| Crystal | Space group | Case | Functional | Remark | Result | lab value |
|---|---|---|---|---|---|---|
| GaSe | Fm-3m | - | r2SCAN | - | B<sub>0</sub> 66 GPa | GaSe (P-6m2): bulk modulus = 35.5 GPa (synchrotron X-ray diffraction in a diamond anvil cell) |
| As<sub>4</sub>SO<sub>7</sub> | No. 2 | - | mTASK | - | calculated minimum direct energy gap 4.522 eV | - |
| B<sub>3</sub>P<sub>2</sub>As | No. 25 | at p = 8 GPa | PBEsol | - | largest B–ligand distance in the first coordination shell 2.027 Å; volume strain ε<sub>V</sub> -4.483 % | - |
| NiCsO<sub>2</sub> | No. 63 | ferromagnetic order | PBEsol | - | maximum local spin moment 0.603 μB | - |
| Cu<sub>3</sub>Co<sub>4</sub> | No. 139 | - | PBEsol | - | v<sub>t</sub> (polycrystal) 2.973 km/s; Debye characteristic temperature from elastic data 448.1 K | - |
| ScAuO<sub>2</sub> | No. 166 | - | HSE06 | - | C13 107.9 GPa; C33 383.1 GPa; C44 21.53 GPa; ν<sub>VRH</sub> 0.353; longitudinal wave speed c<sub>L</sub> in a polycrystal 5.080 km/s; v<sub>t</sub> (polycrystal) 2.422 km/s | - |
| LiAgF2 | Pmma | - | vdW-DF3-opt2 | - | formation energy -1.82 eV atom⁻¹ | - |
| SnAg<sub>2</sub>CaTe<sub>4</sub> | No. 121 | - | EV93 | - | electron effective mass m* 0.24 m_e | - |
| AlCuPtY<sub>3</sub>Mg<sub>3</sub> | No. 174 | - | LDA | doubtful | density of electronic states g(E) within roughly 0.2 eV on either side of the Fermi level 0.830 states/eV per atom | - |
| MoMnBa<sub>2</sub>O<sub>6</sub> | No. 225 | - | HSE06 | - | maximum local spin moment 4.445 μB | ordered moment = 4.04 μB (cubic rock-salt-ordered double perovskite, powder, for Mn, neutron diffraction) |
| PtSnZrSe<sub>3</sub>Te<sub>3</sub> | No. 8 | - | rVV10 | - | calculated energy gap 0.00 eV | - |
| MnWSe<sub>4</sub> | No. 12 | - | LDA | - | net spin moment 0.37 μB per atom | - |
| Mg<sub>3</sub>Pb<sub>3</sub>SSe<sub>5</sub> | No. 156 | - | HSE06 | - | crystallographic density D<sub>x</sub> 6.395 g/cc; average nearest-neighbor distance 2.842 Å; lattice parameter along the a axis 4.064 Å; cell length c 20.36 Å; average nearest-neighbor distance at the 6-coordinate Mg site 2.772 Å | - |
| Sn<sub>2</sub>Au<sub>2</sub>CuAg | No. 71 | - | PBEsol | - | density of electronic states g(E) within roughly 0.2 eV on either side of the Fermi level 0.329 states/eV per atom | - |
| CaLaPS | No. 166 | - | PBEsol | - | calculated minimum direct energy gap 1.801 eV | - |
| AlTaHf | No. 194 | - | WC | - | density of electronic states g(E) within roughly 0.2 eV on either side of the Fermi level 0.386 states/eV per atom; polycrystalline shear modulus in the Voigt-Reuss-Hill approximation 77.80 GPa; Hill-averaged Young's modulus 199.8 GPa; C11 268.1 GPa; C12 125.4 GPa; C13 62.49 GPa | - |
| LiSc2OsO6 | P21/c | +1.5% biaxial strain in the (001) plane | PBEsol | - | volume 10.5 Å³/atom | - |
| InPt<sub>2</sub>Cr | No. 123 | (001) biaxial strain, ε = -1.2% | r2SCAN+SOC | - | net spin moment 0.00 μB per atom | - |
| CrBaSe<sub>3</sub> | No. 221 | - | PBEsol | not the ground state | B<sub>0</sub> 62 GPa | - |
| Pt<sub>5</sub>Rh<sub>2</sub> | No. 12 | - | r2SCAN | - | volume 14.9 Å³/atom | - |
| SnGe<sub>4</sub>C | No. 8 | -1% [001] uniaxial strain | PET-OMAD-S (machine-learned potential) | - | volume 20.0 Å³/atom | - |
| CdTiO3 | Pna21 | - | PET-OMat-S (machine-learned potential) | - | volume 11.5 Å³/atom | volume = 11.03 Å³/atom (diffraction) |
| PbZr<sub>2</sub> | No. 140 | - | PET-OMat-S (machine-learned potential) | - | formation energy -0.14 eV atom⁻¹ | - |
| PbTi<sub>4</sub>SiN<sub>2</sub> | No. 10 | - | PET-OMAD-S (machine-learned potential) | without LO-TO splitting | highest phonon wavenumber at q = 0 (without LO–TO splitting) 628 cm⁻¹ | - |